Simulation summary

Task: estimate the EAM (force field) result for FeNi3 (space group R-3m).
Answer: volume 10.7 Å³ per atom
When FeNi3 (Pm-3m) is measured, the volume is 11.14 Å³/atom (diffraction).

Q: What does HSE06 give for MgBi2TiO6 (space group R-3) (+0.5% biaxial strain in the (0001) plane)?
A: The theoretical bandgap energy is 3.69 eV.

Q: What does PBE0 give for GeSeSnTe (space group P4mm) (+3% uniaxial strain along [100]) (remark: doubtful: the step to a band edge, which was taken from another method's bands, may not hold here)?
A: The theoretical bandgap energy is 0.49 eV.

Q: What does GGA-PBEsol give for Ge2SnV (space group P-4m2) (on the lattice of SnSiGe2)?
A: The average nearest-neighbor distance is 2.469 angstrom and the average nearest-neighbor distance at the 4-coordinate V site is 2.410 angstrom.

Q: What does GGA-PBEsol give for CoFeNiPd (space group Pmmm) (-1.5% uniaxial strain along [010])?
A: The first-shell Pd bond distance (max.) is 2.582 angstrom and the average transverse strain is 0.616 %.

Task: estimate the r²SCAN+rVV10 result for C4Ta3W (space group C2/m) (C2/m order with 46% unlike pairs) (remark: doubtful: it includes the strain energy of another functional's geometry).
Answer: ΔHf -0.50 eV per atom

Q: What does GGA-PBEsol give for an atomically thin sheet of SbTe4V (+3% uniaxial strain in its plane, at right angles to a shortest lattice vector)?
A: The magnetic moment per atom is 0.16 μB per atom.

Q: What does PBE+D3 give for BaSrAl7Ge (space group P4mm) (+3% biaxial strain in the (001) plane, other dimensions held)?
A: The density of electronic states g(E) within roughly 0.2 eV on either side of the Fermi level is 0.339 states/eV per atom.

Task: estimate the PET-MAD-S 1.6 (machine-learned potential) result for GaN2Sc (space group P-4m2).
Answer: softest optical mode frequency at q = 0 (negative if unstable) 209.0 cm⁻¹

Task: estimate the GGA-PBE result for BRe3 (space group Cmcm) (-2.25% biaxial strain in the (001) plane, other dimensions held).
Answer: density of electronic states g(E) within roughly 0.2 eV on either side of the Fermi level 0.548 states/eV per atom

Task: estimate the PET-MAD-S 1.6 (machine-learned potential) result for Al2LaO6Y (space group I-42m) (-3.6% uniaxial strain along [100]).
Answer: energy relative to the unstrained structure 14.59 meV per atom and uniaxial stress (tension positive) -12.68 GPa

Task: estimate the MACE-MPA-0 (machine-learned potential) result for Co11Rh (space group Pmm2) (+1.5% biaxial strain in the (100) plane).
Answer: volume 11.5 Å³ per atom

Q: What does HSE06@PBE give for an atomically thin sheet of Cl2N2SnZr (-1% biaxial strain in its plane)?
A: The ionization energy is 7.76 eV.

Task: estimate the GGA-PBEsol result for EuSr (space group Cmmm) (+1.5% shear strain between [010] and [001]).
Answer: theoretical bandgap energy 0.00 eV

Q: What does GGA-PBEsol give for GeO5W (space group Amm2)?
A: The volume is 12.4 Å³ per atom.

Q: What does GLLB-SC give for GeO6Si2 (space group C222) (+1% uniaxial strain along [100], other dimensions held)?
A: The theoretical bandgap energy is 8.14 eV.

Task: estimate the BLYP result for MgGa3 (space group Pm-3m).
Answer: bulk elastic modulus 33 GPa

Task: estimate the GGA-PBE result for O5SiW (space group I4mm) (at 1.5 GPa) (remark: doubtful).
Answer: effective mass of electrons 1.10 m₀

Q: What does GGA-PBE give for Bi2Al4O9 (space group Pbam) (+2% uniaxial strain along [010], other dimensions held) (remark: doubtful)?
A: The mh* (harmonic average over directions) is 2.324 m₀.

Q: What does LDA give for Hf2S (space group P63/mmc) (+1.5% biaxial strain in the (11-20) plane)?
A: The volume is 18.7 Å³ per atom.

Q: What does PET-OMat-S (machine-learned potential) give for PtPdNi2Si4 (space group Pm) (+2.4% biaxial strain in the (100) plane)?
A: The energy relative to the unstrained structure is 9.227 meV per atom and the mean biaxial stress (tension positive) is 4.348 GPa.

Q: What does r²SCAN give for rutile (O2Ti) (+0.75% biaxial strain in the (001) plane) (remark: without LO-TO splitting)?
A: The maximum zone-center phonon frequency (no LO-TO splitting) is 798 cm⁻¹.
In experiments on unstrained O2Ti (rutile, P42/mnm), the highest zone-centre phonon is 24.78 THz (B2g mode, Raman scattering).

Q: What does GGA-PBEsol give for Pb3S2Se (space group I4/mmm) (+0.8% biaxial strain in the (001) plane)?
A: The theoretical min. direct gap is 0.384 eV.

Q: What does GGA-PBE give for Li2NbO6Ta (space group C2)?
A: The ΔHf is -2.63 eV per atom.

Q: What does PET-OMat-S (machine-learned potential) give for HgS2Zn (space group R3m) (+3% biaxial strain in the (0001) plane, other dimensions held)?
A: The softest optical mode frequency at q = 0 (negative if unstable) is 43.63 cm⁻¹.

Q: What does LDA give for AsI3 (space group P63)?
A: The softest optical mode frequency at q = 0 (negative if unstable) is 46.50 cm⁻¹.

Q: What does AM05 give for GePdPtSi (space group Pm)?
A: The density of electronic states g(E) within roughly 0.2 eV on either side of the Fermi level is 0.248 states/eV per atom.

Q: What does GGA-PBE give for cubic pyrochlore Nb2O7Pb2 (-0.8% biaxial strain in the (001) plane)?
A: The energy relative to the unstrained structure is 1.597 meV per atom and the mean biaxial stress (tension positive) is -2.031 GPa.

Q: What does r²SCAN give for rocksalt CsF (space group Fm-3m) (at 1 GPa)?
A: The effective mass of electrons is 0.58 m₀.

Q: What does rVV10 give for ReO3-type O3W (+1.5% biaxial strain in the (110) plane)?
A: The energy relative to the unstrained structure is 7.279 meV per atom and the mean biaxial stress (tension positive) is 5.984 GPa.

Q: What does LDA give for Cu4Se3Tl (space group P4/mmm)?
A: The volume is 18.1 Å³ per atom.

Task: estimate the HSE06@PBE result for an atomically thin sheet of I2Te2Zr.
Answer: theoretical min. direct gap 1.894 eV